Simulation summary

Compound  Symmetry  System  observed  Method  Remark  Result
AlO$_6$Sb$_2$Ti  Pmm2, no. 25  under 5 GPa pressure  -  DFT (PBEsol)  -  lattice constant a 3.667 Å; lattice constant b 7.343 Å; lattice constant c 4.281 Å; density 5.968 g/cm³; mean distance to the nearest neighbour 1.901 Å; shortest distance from Al to its first shell of neighbours 1.766 Å
CuRh  Pmma, no. 51  -  -  DFT (PBE)  -  lattice constant a 4.341 Å; lattice constant b 2.687 Å; lattice constant c 4.555 Å; density 10.40 g/cm³; mean distance to the nearest neighbour 2.605 Å; shortest distance from Rh to another atom 2.613 Å
Hf$_2$In$_2$O$_7$  C2/m, no. 12  -  -  vdW-DF-cx  -  computed smallest direct gap 2.532 eV
spinel magnesium thioaluminate  -  -  -  DFT (PBE)  doubtful: it includes the strain energy of another functional's geometry  formation energy -1.19 eV/atom
YRu3Si2  P6/mmm  -2% biaxial strain in the (0001) plane  -  PET-OMAD-S (machine-learned potential)  -  energy relative to the unstrained cell 8.282 meV/atom; mean in-plane stress, positive in tension -4.481 GPa
Ge$_2$Sc$_2$Te$_5$  P$\bar{3}$m1, no. 164  -  -  MACE-MPA-0 (machine-learned potential)  doubtful: it includes the strain energy of another functional's geometry  formation energy -0.68 eV/atom
FeNi$_2$Pt  Pmma, no. 51  under biaxial strain of +3% in the (100) plane, other dimensions fixed  -  LAK  -  net magnetic moment 1.35 μB/atom
zinc germanium nitride (ZnGeN$_2$)  Pna2$_1$, no. 33  lattice parameters set to ZnSiN$_2$ values  -  rSCAN  -  mean electron effective mass 0.23 m_e
α-GeTe  R3m  +2.25% biaxial strain in the (0001) plane  unstrained GeTe (Fm-3m): volume 26.81 Å³/atom (diffraction)  PET-OMAD-S (machine-learned potential)  -  volume 26.5 Å³/atom
boron nitride (BN)  P6$_3$/mmc, no. 194  under biaxial strain of +1% in the (0001) plane, other dimensions fixed  unstrained BN (hexagonal (α-BN), P63/mmc): band gap 6.0 eV (approximate)  non-SCC DFTB+LJ (tight binding)  -  computed band gap 3.45 eV
zinc gallate (ZnGa$_2$O$_4$)  -  freestanding sheet  -  PET-MAD-S 1.6+D3(BJ) (machine-learned potential)  -  mean in-plane Young's modulus of the sheet 192.9 N/m
NiRu  P3m1, no. 156  -  -  DFT (PBE)  -  lattice constant a 2.634 Å; lattice constant c 12.55 Å; density 10.56 g/cm³; mean distance to the nearest neighbour 2.565 Å; shortest distance from Ru to another atom 2.559 Å
WTiO4  Cmmm  at 8 GPa  -  RPBE  -  density of states within about 0.2 eV of the Fermi level 0.614 states/eV per atom
BC$_2$Hf$_2$Zr  P3m1, no. 156  uniaxially strained by -1% along [0001]  -  DFT (PBE)  -  computed band gap 0.00 eV
lithium tellurite (Li$_2$TeO$_3$)  Cc, no. 9  -0.5% (100) biaxial strain  -  PBE0@PBE  -  computed smallest direct gap 4.939 eV
ordered Hf$_{0.5}$Ti$_{0.5}$O$_2$  I$\bar{4}$m2, no. 119  +0.75% shear, axes [110] and [001]  -  DFT (PBE)  doubtful: the cells may differ in a second way, such as a distortion that only some of them made, so their differences needn't come from the stated change; without LO-TO splitting  highest zone-center phonon frequency 667 cm-1